Simulation summary

Crystal  Symmetry  System  Method  Remark  Result  observed
2H-SiC  P6₃mc, No. 186  +1.5% biaxial strain in the (0001) plane  Vashishta (force field)  -  minimum optical phonon frequency ω_min at the Γ point (imaginary modes negative) 267.2 cm^-1  -
CoGa₃  P4₂/mnm, No. 136  -1.5% uniaxial strain along [001]  PBEsol  -  atomic volume 15 Å³/atom  unstrained CoGa3 (P42/mnm): volume = 15.60 Å³/atom (diffraction)
In₂PI  P3m1, No. 156  -  PBE+D3(BJ)  -  N(E) within ~0.4 eV of E_F 0.200 states/eV per atom  -
chalcopyrite AgGaSe₂  -  +1.5% biaxial strain in the (001) plane  PBEsol  -  cell length a 6.013 Å; cell parameter along the c axis 10.90 Å; ρ_calc 5.655 g/cm³; avg. NN distance r_NN 2.484 Å; minimum first-shell distance around Ag 2.615 Å; first-shell Ag bond distance (max.) 2.615 Å  unstrained AgGaSe2 (I-42d): a = 5.97, c = 10.88 Å (powder XRD), density = 5.71 g/cm³ (single crystal)
HfZr₂TiO₈  Amm2, No. 38  at 12 GPa  PBE  -  cell length a 3.511 Å; b 7.011 Å; cell parameter along the c axis 10.20 Å; ρ_calc 7.101 g/cm³; avg. NN distance r_NN 2.007 Å; minimum first-shell distance around Zr 2.018 Å  -
Pb2HfRuO6  P4/mmm  -  PBE  doubtful  magnetic moment 0.2 μB/atom  -
Sr2HfPbO6  Fm-3m  -  GW (G0W0 from PBE)  -  theoretical E_gap 3.3 eV  -
Na₂Sb₂TeSe₃  Pm, No. 6  -2% biaxial strain in the (001) plane  PET-OMat-S (machine-learned potential)  -  strain energy 5.060 meV atom⁻¹; ⟨σ_∥⟩ (tension positive) -1.454 GPa  -
Cu₆FeGeS₈  F-43m, No. 216  -2.4% biaxial strain in the (001) plane, other dimensions held  PBEsol  -  magnetic moment 0.1 μB/atom  -
SrCo₂Al₉  P6/mmm, No. 191  -  PBE  -  maximum site-projected spin moment 0.000 μB  -
Mg₂SSe  P-4m2, No. 115  -  MACE-MPA-0 (machine-learned potential)  -  atomic volume 25 Å³/atom  -
AlLuO₃  P-3m1, No. 164  -  RPBE  -  directionally averaged hole effective mass (harmonic mean) 1.010 m_0  -